First-principles data

Hf2PtSSe5 (#156); DD-r2SCANH; computed band gap 1.00 eV
Mo2CuNi (#25); DFT (r2SCAN); computed band gap 0.00 eV
BaBi2O4 (Cmcm); GW (G0W0@r2SCAN); computed band gap 1.67 eV
Zn3MoO6 (#146), +2% biaxial strain in the (0001) plane, other dimensions held; RS-DDH; computed band gap 3.67 eV
La4TeSe3S2 (Pm); HSE06+D3(BJ); computed band gap 2.02 eV
Pb2FeWO6 (#225), on the lattice of Ba2FeWO6; DFT-PBEsol; computed band gap 0.00 eV
TiSiP2 (#6), on the lattice of ZrSiP2; PBEsol+DMFT; computed band gap 0.00 eV
AlSbSiS (P3m1); r2SCAN0; computed band gap 2.15 eV
Al3P2N (#115); hybrid DFT (HSE06); computed band gap 2.20 eV
HgP2 (#33), +0.75% uniaxial strain along [001]; DD-PBE0+SOC; computed band gap 1.62 eV
HfCo2Ga (Fm-3m); DFT (r2SCAN); computed band gap 0.00 eV
AlBN2 (#7); DD-r2SCANH; computed band gap 4.66 eV
Cu2HgGeS2Te2 (#5), -2% biaxial strain in the (010) plane; hybrid DFT (HSE06); computed band gap 0.69 eV
NiCo2Si2 (#156), on the lattice of NiCo2Ge2; DFT (r2SCAN); computed band gap 0.00 eV
3R-MoSSe (#160), +0.75% biaxial strain in the (0001) plane; evGW0@PBEsol (remark: doubtful: the step to a band edge, which was taken from another method's bands, may not hold here); computed band gap 1.22 eV; vs observed: MoSSe (P3m1): optical gap 1.68 eV (film, 1 layer, photoluminescence)
HfO2 (Pca21); DFT (r2SCAN); computed band gap 4.94 eV; vs observed: HfO2 (monoclinic, P21/c): band gap 6.0 eV (approximate)
VPd2Al (#225), on the lattice of VNi2Al; r2SCAN+rVV10; computed band gap 0.00 eV
strontia (#194); DFT (LDA); computed band gap 2.97 eV; vs observed: SrO (NaCl type, Fm-3m): band gap 6.0 eV (approximate)
HfV2S2Se3Te (#8); HISS; computed band gap 0.00 eV
germanium monoselenide (#166); DFT (LDA); computed band gap 0.00 eV; vs observed: GeSe (orthorhombic): band gap 1.2 eV (approximate value)
InAl3BAs5 (#160); vdW-DF-cx; computed band gap 0.00 eV
Cu2CrS4 (#111), -2% biaxial strain in the (001) plane; DFT (r2SCAN); computed band gap 0.41 eV
Ti2TaW2N5 (#156); HSEsol+SOC; computed band gap 0.00 eV
Hf2ZnGa (#225); hybrid DFT (HSE06); computed band gap 0.00 eV
Mg5NbO6 (C2/m); AM05 (remark: doubtful: a missing or small moment may come from starting with too little spin, or none); computed band gap 0.00 eV
K2NaSbO4 (I-4); RS-DDH; computed band gap 6.04 eV
ScNbS4 (#12); DFT-PBEsol; computed band gap 0.28 eV
TaIr2In (#225); AM05; computed band gap 0.00 eV
SrCaO2 (R-3m); GW (G0W0@r2SCAN); computed band gap 5.41 eV
In6N3PAs2 (#157), at 4 GPa; BLYP; computed band gap 0.00 eV
Sn2Cd3STe4 (#160); hybrid DFT (HSE06); computed band gap 0.66 eV
FrOsF6 (#166), +2% biaxial strain in the (10-10) plane, other dimensions held; DFT-PBEsol; computed band gap 1.29 eV